Simulation summary

Calculations on Ca4Li5Al3 (P2/m) with SevenNet-0 (machine-learned potential) yield a bulk modulus of 26 GPa.

Calculations on a nanosheet of ZrTiSe2Te2 (Pm) (1 layer) with DFT-LDA yield a cleavage energy of 0.35 J/m2.

Calculations on ordered Cs0.75K0.25Cl (Im-3m) with DFT (PBE) yield an elastic Debye temperature of 154.1 K.

With DFT-LDA, we obtain for the (010) CrTaN2 surface (Cm) (4.1 Å film) (remark: not the ground state) a net moment of 0.37 μB/atom.

With DFT (PBEsol), we obtain for Ge substituting for Ga in zinc-blende GaP (F-43m) (6.25% Ge) a theoretical widest gap near the Fermi level of 1.091 eV and a theoretical gap between filled and empty levels of 0.000 eV. Experiment gives undoped GaP (cubic, F-43m) a band gap of 2.26 eV (300 K).

Calculations on a nanosheet of HfSnS4 (C2/m) (1 layer) with rev-vdW-DF2 yield a mean distance to the nearest neighbour of 2.555 Å, a height between the outermost atoms of 2.943 Å, a lattice constant a of 3.638 Å and a lattice constant b of 6.381 Å.

Calculations on the (110) surface of MgZnO2 (P4/mmm) (10.6 Å film) with HSE06@PBE yield a theoretical band gap of 3.01 eV. Measurements on MgZnO2 (alloy, P63mc) find a band gap of 4.5 eV (film).

With DFT (PBEsol), we obtain for Ti_{Zr} in ZrWC (P3m1) (1 in 9) (remark: doubtful: it includes the strain energy of another functional's geometry) a substitution energy of -0.18 eV.

With HSE06@PBE, we obtain for the (001) PtSiS surface (P213) (11.7 Å film) an ionization energy of 6.02 eV.

Calculations on V substituting for Hf in HfTeF2 (P4/mmm) (1 in 8) with DFT (PBEsol) yield a lattice constant a of 4.096 Å, a lattice constant c of 5.482 Å, a mean distance from the doped site to its 4 nearest neighbours of 2.024 Å and a change in volume per atom of -1.618 %.

With PET-MAD-S 1.6 (machine-learned potential), we obtain for In_{As}^{0} (next to 4 In) in In2GaPAs2 (P3m1) (24-atom cell, from the pure elements) a defect formation energy of 2.33 eV.

Calculations on ordered Hf0.25Ti0.75O2 (C222) with r2SCAN meta-GGA yield a lattice constant a of 5.415 Å, a lattice constant b of 9.851 Å and a lattice constant c of 5.422 Å.

With DFT (PBE), we obtain for the (010) TiTa3NbC5 surface (Imm2) (8.9 Å film) (remark: doubtful) a density of states within about 0.2 eV of the Fermi level of 0.292 states/eV per atom.

With DFT (PBEsol), we obtain for Bi_{Te} in a sheet of Sc2Se2Te (1 in 7) a work function of 5.75 eV.

Calculations on ordered Ta0.375Nb0.625N (Pm) with DFT (PBEsol) yield a lattice constant a of 5.114 Å, a lattice constant b of 5.527 Å and a lattice constant c of 5.909 Å.

Calculations on the (100) Si5C surface (I-4m2) (5.4 Å film, hydrogen-capped) with PBEsol+D3(BJ) yield an ionization energy of 4.12 eV.